cubic Cs2AgBiCl6, (111)-plane biaxial strain: -3.6%, cell clamped out of plane
functional: DFT-PBE
hole effective mass mh* harmonically averaged over directions: 0.406 m_0
strain-induced change in total energy: 16.52 meV atom⁻¹
⟨σ∥⟩ (tension positive): -2.331 GPa

Hf3S4Se2, free-standing 2D crystal
functional: DFT (LDA)
remark: doubtful
electron effective mass m*: 0.40 m_0

Cu2ZnSiTe4 [I-42m], 4 GPa
functional: DFT-PBEsol
electron effective mass m*: 0.18 m_0

Na2TaNbO6 [R3], (0001) in-plane biaxial strain of -1%
functional: DFT-PBEsol
strain-induced change in total energy: 2.153 meV atom⁻¹
⟨σ∥⟩ (tension positive): -2.666 GPa

GeSi2O6 [C2], (100) in-plane biaxial strain of +0.5%
functional: DFT-PBE
lattice strain perpendicular to the (100) planes: -0.262 %

orthorhombic Ta3N5
functional: DFT-PBEsol
atomic volume: 12.7 Å³ per atom
experiment: volume = 12.73 Å³/atom (diffraction)

SrIn2 [P6/mmm]
functional: SCAN
atomic volume: 30.6 Å³ per atom

RbKMg2F6 [P4/mmm]
functional: SevenNet-l3i5 (machine-learned potential)
wavenumber of the lowest-lying optical phonon at the Brillouin zone centre (negative if imaginary): 101.4 cm^-1

InGa2Al3N6 [Cm], 16 GPa
functional: DFT-PBE
atomic volume: 10.9 Å³ per atom

hcp Ag [P63/mmc]
functional: DFT-PBEsol
wavenumber of the lowest-lying optical phonon at the Brillouin zone centre (negative if imaginary): 72.78 cm^-1

GaAl2As3 [P3m1]
functional: GFN1-xTB (tight binding)
remark: without LO-TO splitting
highest optical phonon frequency at Γ: 348 cm^-1

SnGeO2 [P4/nmm], +4.5% biaxial strain in the (001) plane, other dimensions held
functional: rev-vdW-DF2
⟨dNN⟩: 2.212 Å
shortest O nearest-neighbour distance: 2.159 Å
longest center-to-vertex distance in the O coordination polyhedron: 2.264 Å

HfZrSe4 [P21/m], -1% uniaxial strain along [100]
functional: GLLB-SC
calculated minimum direct energy gap: 1.484 eV

Si2GeN4 [P21/m], (100) in-plane biaxial strain of +1.2%
functional: GFN1-xTB (tight binding)
electron effective mass m*: 0.91 m_0

Al3As2Sb [P3m1]
functional: DFT-r2SCAN
ΔEf: -0.46 eV atom⁻¹

BaTe3 [P-421m]
functional: DFT-PBE
atomic volume: 35.9 Å³ per atom

BeCl2 [P3121]
functional: DFT-PBE
atomic volume: 21.9 Å³ per atom
experiment: BeCl2 (Ibam): volume = 22.58 Å³/atom (diffraction)

B2 ZnTi [Pm-3m]
functional: PET-OMat-S (machine-learned potential)
ΔEf: -0.20 eV atom⁻¹

Sb [Cmmm]
functional: PET-MAD-S 1.6 (machine-learned potential)
atomic volume: 29.3 Å³ per atom
experiment: Sb (R-3m): volume = 29.99 Å³/atom (78 K, diffraction)

TaNbV2O10 [Pm]
functional: DFT-PBEsol
hole effective mass mh* harmonically averaged over directions: 2.388 m_0
Voigt–Reuss–Hill shear modulus: 47.17 GPa
E_VRH: 127.5 GPa
ν (Hill average): 0.351
polycrystalline longitudinal sound velocity: 6.468 km/s

BN, free-standing 2D crystal, isotropic in-plane strain of +2.25%
functional: MS2
wavenumber of the lowest-lying optical phonon at the Brillouin zone centre (negative if imaginary): 817.2 cm^-1

RuCoAg2 [Fm-3m]
functional: DFT-r2SCAN
remark: doubtful: it includes the strain energy of another functional's geometry
ΔEf: 0.71 eV atom⁻¹

YAlO3 [Imma], -0.75% uniaxial strain parallel to [001]
functional: DFT-PBEsol
atomic volume: 10.0 Å³ per atom
experiment: unstrained YAlO3 (P63/mmc): volume = 12.34 Å³/atom (diffraction)

Al2AsSb [P-4m2], +2% uniaxial strain along [110]
functional: DFT-HSE06
calculated electronic band gap: 1.36 eV

SnGe [I-4m2], (001) in-plane biaxial strain of +0.8%
functional: GFN1-xTB (tight binding)
atomic volume: 28.7 Å³ per atom

rutile (TiO2)
functional: r2SCAN+rVV10
calculated minimum direct energy gap: 2.211 eV
experiment: smallest direct gap = 3.2 eV (rutile)

Sr3Zr2O7 [I4/mmm]
functional: DFT-PBE
ΔEf: -3.18 eV atom⁻¹

R8 Si [R-3], (0001) in-plane biaxial strain of +2%
functional: HSE03
calculated electronic band gap: 0.30 eV
experiment: unstrained Si (phase not stated): band gap = 1.12 eV (298 K, indirect, bulk)

Ir4GeSi [P-6m2]
functional: PET-OMat-S (machine-learned potential)
elastic constant C11: 289.8 GPa
elastic constant C12: 376.8 GPa
elastic constant C13: 164.4 GPa
elastic constant C33: 357.5 GPa
elastic constant C44: 65.21 GPa

Sc2InYN4 [P4/mmm]
functional: SevenNet-0 (machine-learned potential)
ΔEf: -1.31 eV atom⁻¹

Pd6Si2Ge [P3]
functional: DFT-PBEsol
atomic volume: 14.2 Å³ per atom

Fe3Co5 [Pmm2]
functional: DFT (LDA)
remark: doubtful
magnetization M: 0.80 μB/atom